Simulation summary

TiBiFe₂O₆ in R3 by rSCAN → net magnetic moment μ 0.00 μB/atom
Pb2V2Te5 in P-3m1 by rVV10 → formation energy per atom -0.17 eV per atom
Nb₃WSi₂ in C2 by PBE → formation energy per atom -0.47 eV per atom
Y₆ScAlN₈ in C2/m by r²SCAN (remark: doubtful: it includes the strain energy of another functional's geometry) → formation energy per atom -1.85 eV per atom
CrMoN₃F₃ in Cm by MS2 (remark: doubtful: it includes the strain energy of another functional's geometry) → formation energy per atom -0.89 eV per atom
LaY₂LuO₆ in Pm by PBEsol → formation energy per atom -3.54 eV per atom
Sc₃PbC in Pm3̄m, +1.5% biaxial strain in the (001) plane by WC → density of states within about 0.2 eV of the Fermi energy 0.539 states/eV per atom
Ag₅CuSn₂ in Pmm2, -1.5% uniaxial strain along [100] by r²SCAN → density of states within about 0.2 eV of the Fermi energy 0.270 states/eV per atom, strain energy per atom 1.015 meV/atom, uniaxial stress σ (positive in tension) -1.137 GPa
BiMn2VO7 in Cm, +2% biaxial strain in the (001) plane by PBE0 → computed VBM–CBM gap 2.48 eV
NaBiS2 in R-3m by PBE0@PBE → computed VBM–CBM gap 2.72 eV; vs expt.: NaBiS2 (alloy, Fm-3m): band gap = 1.4 eV (nanostructure, optical absorption)
Re₂S₃Se in R3m by PET-OMat-S (machine-learned potential) (remark: doubtful: it includes the strain energy of another functional's geometry) → formation energy per atom -0.21 eV per atom
RuCoAl2 in P4/mmm by LDA → incompressibility 215 GPa
TiCo6Si6 in P6/mmm by SevenNet-l3i5 (machine-learned potential) (remark: without LO-TO splitting) → maximum zone-center phonon frequency (no LO-TO splitting) 496 1/cm
PtCoNiPdSi₈ in R3m by PBE → density of states within about 0.4 eV of the Fermi energy 0.237 states/eV per atom
Ba₂TiSnO₆ in P4/mmm, +1% biaxial strain in the (001) plane, other dimensions held by PBEsol → computed lowest direct band-gap energy E_dir 2.029 eV
Ga4AlNAs4 in I-4m2 by SevenNet-l3i5 (machine-learned potential) → formation energy per atom -0.24 eV per atom
Sr₂CuWO₆ in I4/m, +3% uniaxial strain along [100], other dimensions held by PBE → net magnetic moment μ 0.10 μB/atom
TiN in Fm3̄m, on the lattice of ZrN by BLYP → computed VBM–CBM gap 0.00 eV; vs expt.: unstrained TiN (phase not stated): band gap = 0 eV (metallic, no gap)
SnSi₃C₂Ge₂ in Pmm2, +1.5% uniaxial strain along [010], other dimensions held by PBEsol → computed VBM–CBM gap 0.00 eV
MgTiO₃ in C2/c by rigid-ion Morse (force field) (remark: without LO-TO splitting) → maximum zone-center phonon frequency (no LO-TO splitting) 843 1/cm; vs expt.: MgTiO3 (R-3): highest zone-centre phonon = 714 cm⁻¹ (powder, 293 K, Raman spectroscopy)
AgCuAl₂ in P3̄m1 by PBE → density of states within about 0.2 eV of the Fermi energy 0.398 states/eV per atom, mean Fermi velocity ⟨vF⟩ 9.951 10⁵ m/s
GeZrN2 in R-3m by optB88-vdW → average volume per atom 13.3 A^3/atom
In3AlN4 in Pm by rev-vdW-DF2 → me* 0.07 m₀
In5GaSe6, sheet by HSE06 → computed lowest direct band-gap energy E_dir 2.628 eV